Task: estimate the r2SCAN+rVV10 result for Fr2MoCuI6 (Fm-3m, #225) (at p = 1 GPa) (remark: not the ground state).
Answer: total magnetic moment per atom 0.3 μB/atom

Task: estimate the optB88-vdW result for LaGa2 (P6/mmm, #191).
Answer: formation energy -0.7 eV atom⁻¹
Experiment gives it a formation enthalpy of -208 kJ/mol, or -0.717 eV per atom (give or take 0.025, by direct synthesis calorimetry).

Q: What does GAM give for SrCa2Se3 (P-3m1, #164)?
A: The average electron effective mass is 0.43 m_e.

Q: What does SevenNet-l3i5 (machine-learned potential) give for ZnGeN2 (zinc germanium nitride) (R-3m, #166) ((10-10) biaxial strain, ε = +1%)?
A: The strain energy is 1.091 meV/atom and the average in-plane normal stress (+ tensile, − compressive) is 0.100 GPa.

Q: What does HSEsol+SOC give for Mg2Sb3As (C2, #5)?
A: The computed minimum direct energy gap is 1.208 eV.

Task: estimate the r2SCAN meta-GGA result for In2Au3Sb5 (R3m, #160).
Answer: formation energy 0.0 eV atom⁻¹

Q: What does HSE06 hybrid DFT give for KCuH2 (I-42d, #122)?
A: The a-axis lattice constant is 5.392 angstrom, the lattice parameter c is 7.563 angstrom, the density is 3.162 g/cc and the average distance from each atom to its closest neighbor is 1.978 angstrom.

Task: estimate the SevenNet-0 (machine-learned potential) result for OsFeP4 (P2/m, #10).
Answer: V/N 14 Å^3/atom

Q: What does DFT (PBEsol) give for rock-salt sodium bromide (Fm-3m, #225) (applied [110]–[001] shear of +1.12%) (remark: without LO-TO splitting)?
A: The ω_max(Γ) is 138 cm⁻¹.
Experimentally, NaBr (Fm-3m) has a highest zone-centre phonon of 135 cm⁻¹ (film, far-infrared transmission).

Q: What does OFR2 give for MgScCo3Ni (R3m, #160) (remark: doubtful: it includes the strain energy of another functional's geometry)?
A: The ΔE_mix vs. F-43m MgScNi4 and F-43m MgScCo4 is -0.149 meV/atom.

Q: What does PET-OMAD-S (machine-learned potential) give for Ge8SiC (Imm2, #44) ((001) biaxial strain, ε = -2.4%)?
A: The V/N is 19 Å^3/atom.

Q: What does r2SCAN meta-GGA give for Pb6S3Se2Te (P3m1, #156)?
A: The formation energy is -0.5 eV atom⁻¹.